At the PBEsol level, monoclinic lead titanium oxide PbTi2O5 (No. 5) shows a minimum optical phonon frequency ω_min at the Γ point (imaginary modes negative) of -41.89 cm^-1, a mean electronic dielectric constant ε_∞ of 6.615 and a n_∞ (orientational average) of 2.572. At the PET-MAD-S 1.6 (machine-learned potential) level, tetragonal lutetium indium gallium nitride LuInGa2N4 (No. 82) shows a ΔE_f of -0.8 eV per atom. According to WC, tetragonal TiNb2CN2 (No. 139) has a calculated E_g of 0.0 eV. At the HSE06 level, monoclinic calcium carbide Ca2C3 (No. 12) shows an atomic volume of 15 Å^3/atom. According to PBEsol, tetragonal TaTi2Al4 intermetallic (No. 139) (remark: without LO-TO splitting) has a highest phonon wavenumber at q = 0 (without LO–TO splitting) of 446 cm^-1. According to r2SCAN, Ba2SrGa2O6 (C2/m) has a mean distance between the gallium site and the 3 closest atoms of 1.777 Å. According to r2SCAN, MgHf3C (Pm-3m) has a density of 10.27 g/cc, a nearest-neighbor distance averaged over all atoms of 2.448 Å, a lattice parameter a of 4.521 Å and a mean distance between the hafnium site and the 2 closest atoms of 2.261 Å. At the r2SCAN level, orthorhombic magnesium molybdenum phosphide Mg3MoP4 (No. 31) (+0.5% uniaxial deformation along [100]) shows a strain energy of 0.079 meV per atom and a σ (uniaxial, tension positive) of 0.220 GPa. At the PBEsol level, tetragonal Hf5Mg intermetallic (No. 123) shows a bulk modulus B of 82 GPa. At the r2SCAN+D3(BJ)-ATM level, tetragonal MgLa2SiO6 (No. 87) shows a mean electronic dielectric constant ε_∞ of 4.372, a n_∞ (orientational average) of 2.091 and a birefringence (n_e − n_o) of 0.030. According to PET-OMAD-S (machine-learned potential), tetragonal CdGa3 intermetallic (No. 123) has a G_Hill of 4.36 GPa, a Young's modulus (Voigt–Reuss–Hill average) of 12.72 GPa, a ν_H of 0.458, a polycrystalline longitudinal sound velocity of 2.829 km s⁻¹, a polycrystalline shear wave velocity of 0.788 km s⁻¹ and a Debye temperature derived from elastic moduli of 100.3 K. At the LDA level, trigonal AuPAs (No. 156) shows an electronic density of states near the Fermi level (within about 0.2 eV) of 0.399 states/eV per atom. According to SCAN+rVV10, half-Heusler LiZnAs (+1% uniaxial deformation along [110]) has an atomic volume of 17 Å^3/atom. At the r2SCAN level, trigonal W4V2CN5 (No. 156) (using the Nb4V2CN5 cell parameters) shows a basal-plane resistivity due to electron-phonon scattering at 300 K of 25.50 μΩ-cm, a phonon-limited resistivity along the c axis at 300 K of 221.1 μΩ-cm, an electron-phonon coupling parameter of 0.646 and an average distance an electron travels between collisions at 300 K of 3.737 nm. According to r2SCAN, tetragonal FePt2Pd intermetallic (No. 123) (remark: not the ground state) has an electronic density of states near the Fermi level (within about 0.2 eV) of 0.672 states/eV per atom, an average Fermi velocity of 5.565 10⁵ m/s, a DOS spin polarization near E_F of -33.90 % and a maximum spin magnetic moment on a single atom of 3.367 μ_B. According to r2SCAN-L, orthorhombic tantalum boride Ta3B4 (No. 71) has a ΔE_f of -0.7 eV per atom. According to HISS, monoclinic TaWGe2Si2 (No. 12) has a calculated E_g of 0.0 eV. At the PET-OMat-S (machine-learned potential) level, trigonal calcium lanthanum palladium antimonide CaLaPd2Sb2 (No. 164) shows a ΔE_f of -1.0 eV per atom. According to HSE06, tetragonal Ni5SbTe2 (No. 139) (remark: doubtful: it includes the strain energy of another functional's geometry) has a ΔE_f of -0.3 eV per atom. At the r2SCAN level, hexagonal LaNiBi intermetallic (No. 194) (using the LaNiSb cell parameters) shows a calculated E_g of 0.0 eV. At the PBEsol+DMFT level, rhombohedral zinc chromium oxide ZnCrO3 (No. 148) shows a highest long-lived on-site d-electron moment in the paramagnetic (PM) phase of 1.972 μ_B, a max. instantaneous d moment of 2.364 μ_B and a quasiparticle mass renormalisation of 4.184. According to HSE06, trigonal ordered Mg0.375Cd0.125Zn0.5Te (No. 156) has a calculated E_g of 1.9 eV. According to LDA, ZrTiZnGa (I-4m2) has a ΔE_f of -0.4 eV per atom. According to PBEsol, tetragonal niobium nickel silicide NbNi2Si2 (No. 139) has a bulk modulus B of 209 GPa. According to SevenNet-l3i5 (machine-learned potential), TaRuFeZn (F-43m) (remark: without LO-TO splitting) has a highest phonon wavenumber at q = 0 (without LO–TO splitting) of 205 cm^-1. According to revPBE0, Na2YSbTe4 (P2/m) has a calculated direct band gap of 2.376 eV. According to PBEsol on HSE06 bands with spin–orbit coupling, trigonal indium gallium phosphide InGa2P3 (No. 156) (biaxial ε_∥ = +0.8%, (0001) plane) has a direction-averaged μ_e at 300 K of 2324 cm² V⁻¹ s⁻¹, an average in-plane electron mobility at 300 K (strain plane) of 2515 cm² V⁻¹ s⁻¹, a 300 K electron mobility, perpendicular to the plane of strain of 1942 cm² V⁻¹ s⁻¹, a p-type carrier mobility at 300 K (orientational average) of 193.8 cm² V⁻¹ s⁻¹, an average μ_h in the strain plane at 300 K of 253.0 cm² V⁻¹ s⁻¹ and a hole mobility μ_h normal to the plane of strain at 300 K of 75.20 cm² V⁻¹ s⁻¹. In the lab, Ba3SiO (orthorhombic inverse perovskite, Pnma) shows a band gap of 0.62 eV (ceramic, 300 K, diffuse reflectance). At the PBEsol+D3(BJ) level, orthorhombic Ba3SiO (No. 74) shows a calculated E_g of 0.0 eV. According to LDA, Sb2Te2Se (P21/m) has a ΔE_f of -0.1 eV per atom. According to DD-r2SCANH, Y2LuAlS6 (R3) (on the lattice of Y2ScAlS6) has a calculated direct band gap of 3.896 eV. At the rMS-RPBEl level, hexagonal Zr3W3Ge2Si (No. 189) shows a ΔE_f of -0.5 eV per atom. According to HSE06, CaCo2Si2 (I4/mmm) (+3% uniaxial strain along [110], other dimensions held) has an electronic density of states near the Fermi level (within about 0.2 eV) of 0.222 states/eV per atom, a strain energy of 11.19 meV per atom and a σ (uniaxial, tension positive) of 7.880 GPa.